First-principles data

According to SCAN+rVV10, delafossite silver aluminate (R3̄m, No. 166) has a volume of 11 Å³/atom. In experiments on AgAlO2 (P63/mmc), the volume is 11.09 Å³/atom (diffraction). According to r²SCAN+rVV10, SeTeZr (C2/m, No. 12) (+0.8% uniaxial strain along [100]) has a volume of 29 Å³/atom. According to r²SCAN, Ba₂GeO₆Si (P2₁, No. 4) (remark: doubtful: this method may have relaxed the cell to another structure than the given one) has a lowest optical phonon at the zone centre (negative if imaginary) of 47.63 cm⁻¹. At the HSE06+BSE level, CaMgO₆Sn₂ (Imm2, No. 44) shows a refractive index at 589 nm with excitons of 2.024. According to r²SCAN, BeCd₃Te₄ (Amm2, No. 38) (remark: without LO-TO splitting) has a top optical phonon of 393 cm-1. According to optB86b-vdW, BaCu2Al (R-3m) (+2.25% uniaxial strain along [0001]) has a density of states within about 0.2 eV of the Fermi level of 0.516 states/eV per atom and a mean Fermi velocity of 5.757 10⁵ m/s. At the GGA-PBEsol level, CdMg₂O₃ (P3̄m1, No. 164) (at 4 GPa) shows a volume of 10 Å³/atom. At the PET-MAD-S 1.6 (machine-learned potential) level, Cu₃Li (Pmm2, No. 25) shows an energy of formation of 0.0 eV/atom.